Cu<sub>2</sub>NiSn (space group P2<sub>1</sub>/m) by PBEsol -> formation energy -0.1 eV per atom [observed: Cu2NiSn (alloy, Fm-3m): formation enthalpy = -56.39 kJ/mol, or -0.1461 eV/atom (298 K, tin solution drop calorimetry)]
ordered Mo<sub>0.75</sub>W<sub>0.25</sub>Se<sub>1.5</sub>Te<sub>0.5</sub>, nanosheet by r2SCAN -> mean electron effective mass 0.50 electron masses
MgS<sub>2</sub>(11-20) surface (space group R-3m), 7.9 Å film by PBEsol -> surface energy 0.6 J/m²
CaNi<sub>2</sub>Si<sub>2</sub> (space group I4/mmm) by LDA -> density of states within about 0.2 eV of the Fermi level 0.568 states/eV per atom